Computed values

According to DFT (PBEsol), orthorhombic CoPt (space group No. 51) has a cell parameter a of 4.261 Å, a lattice parameter b of 2.674 Å, a c of 4.563 Å, a calculated density of 16.23 g/cm³, a mean nearest-neighbour (NN) spacing of 2.586 Å and a minimum distance between any two atoms of 2.586 Å. Experiment gives CoPt (P4/mmm) a density of 15.5 g/cm³.
According to r2SCAN meta-GGA, Sn substituting for Al (site 1 of 2) in InB2AlP4 (space group Amm2) (1 in 4) has a cell parameter a of 3.581 Å, a lattice parameter b of 7.147 Å, a c of 21.39 Å, a mean distance between the dopant and its 4 nearest neighbours of 2.477 Å and a relative change in volume per atom of 1.491 %.
According to DFT (PBE), wurtzite GaP (space group No. 186) has a cell parameter a of 3.880 Å, a c of 6.394 Å, a calculated density of 4.012 g/cm³, a mean nearest-neighbour (NN) spacing of 2.381 Å and a minimum distance between any two atoms of 2.381 Å. When GaP (P63mc) is measured, a = 3.842, c = 6.335 Å (nanostructure, synchrotron X-ray diffraction). When GaP (zinc blende, F-43m) is measured, the density is 4.138 g/cm³.
According to r2SCAN meta-GGA, Ni on the Al site (Ni(Al)) in cubic RhAl2 (space group No. 225) (1 in 16) has a cell parameter a of 5.805 Å, a mean distance between the dopant and its 4 nearest neighbours of 2.464 Å and a relative change in volume per atom of -1.097 %.
At the DFT (PBE) level, orthorhombic CeLaAl2Si2 (space group No. 44) shows a cell parameter a of 4.272 Å, a lattice parameter b of 4.274 Å, a c of 14.65 Å, a calculated density of 4.831 g/cm³, a mean nearest-neighbour (NN) spacing of 2.705 Å and a minimum distance between any two atoms of 2.412 Å.
At the r2SCAN meta-GGA level, monoclinic Al2GeSiO7 (space group No. 8) shows a cell parameter a of 6.348 Å, a lattice parameter b of 7.812 Å, a c of 4.915 Å, a calculated density of 3.861 g/cm³, a mean nearest-neighbour (NN) spacing of 1.696 Å and a cell angle beta (conventional cell) of 109.8 degrees.
At the DFT (PBEsol) level, Al on the Si site (Al(Si)) (site 2 of 5) in trigonal SiC (space group No. 156) (1 in 20) shows a cell parameter a of 3.090 Å, a c of 12.69 Å, a mean distance between the dopant and its 4 nearest neighbours of 1.980 Å and a relative change in volume per atom of 0.804 %.
According to r2SCAN meta-GGA, tetragonal LuTiSi (space group No. 129) has a cell parameter a of 3.971 Å and a c of 7.374 Å. As measured, LuTiSi (P4/nmm) has a = 3.974 Å (powder X-ray diffraction).